Calculated properties

r²SCAN gives tetragonal IrMn7 [I4/mmm] (remark: doubtful; without LO-TO splitting) a maximum zone-center phonon frequency (no LO-TO splitting) of 251 1/cm.
PET-MAD-S 1.6 (machine-learned potential) predicts that cubic Zn2Si [Fm-3m] (remark: without LO-TO splitting) has a maximum zone-center phonon frequency (no LO-TO splitting) of 211 1/cm.
PET-OMAD-S (machine-learned potential) predicts that orthorhombic AgLuBaSe3 [Cmcm] (remark: without LO-TO splitting) has a maximum zone-center phonon frequency (no LO-TO splitting) of 178 1/cm.
MACE-MPA-0 (machine-learned potential) predicts that rhombohedral Zn2PtBa [R-3m] (remark: without LO-TO splitting) has a maximum zone-center phonon frequency (no LO-TO splitting) of 172 1/cm.
PBEsol predicts that orthorhombic SrBa2S3 [Immm] (remark: without LO-TO splitting) has a maximum zone-center phonon frequency (no LO-TO splitting) of 212 1/cm.
PBEsol gives rhombohedral IrLuF6 [R-3] (remark: without LO-TO splitting) a maximum zone-center phonon frequency (no LO-TO splitting) of 640 1/cm.
SevenNet-0 (machine-learned potential) gives CaMgLuWO6 [Cm] (remark: without LO-TO splitting) a maximum zone-center phonon frequency (no LO-TO splitting) of 775 1/cm.
revPBE0 predicts that rhombohedral Al6GaP6As [R3m] (remark: without LO-TO splitting) has a maximum zone-center phonon frequency (no LO-TO splitting) of 491 1/cm.
PET-OMAD-S (machine-learned potential) predicts that triclinic MoNbW8 [P-1] (remark: without LO-TO splitting) has a maximum zone-center phonon frequency (no LO-TO splitting) of 250 1/cm.
PBEsol gives Sn2GePb5 [Pm] (+4.5% biaxial strain in the (001) plane, other dimensions held) (remark: without LO-TO splitting) a maximum zone-center phonon frequency (no LO-TO splitting) of 152 1/cm.
r2SCAN+rVV10 predicts that trigonal MoZrSe3Te [P3m1] (at 4 GPa) (remark: without LO-TO splitting) has a maximum zone-center phonon frequency (no LO-TO splitting) of 339 1/cm.
r²SCAN gives monoclinic La6Te4SO [C2/m] (at 4 GPa) (remark: without LO-TO splitting) a maximum zone-center phonon frequency (no LO-TO splitting) of 283 1/cm.
r²SCAN gives hexagonal Al5C3N [P63mc] (-3% biaxial strain in the (10-10) plane) (remark: without LO-TO splitting) a maximum zone-center phonon frequency (no LO-TO splitting) of 965 1/cm. Experimentally, unstrained Al5C3N (P63mc) has a highest zone-centre phonon of 855 cm⁻¹ (powder, Raman backscattering).
rVV10 gives rhombohedral BSe [R-3m] (remark: without LO-TO splitting) a maximum zone-center phonon frequency (no LO-TO splitting) of 1014 1/cm.
MACE-MPA-0 (machine-learned potential) predicts that tetragonal PtCoY2B [P4/mmm] (+1.5% biaxial strain in the (110) plane) (remark: without LO-TO splitting) has a maximum zone-center phonon frequency (no LO-TO splitting) of 640 1/cm.
PBEsol predicts that InAl2P2Sb [P3m1] (remark: without LO-TO splitting) has a maximum zone-center phonon frequency (no LO-TO splitting) of 403 1/cm.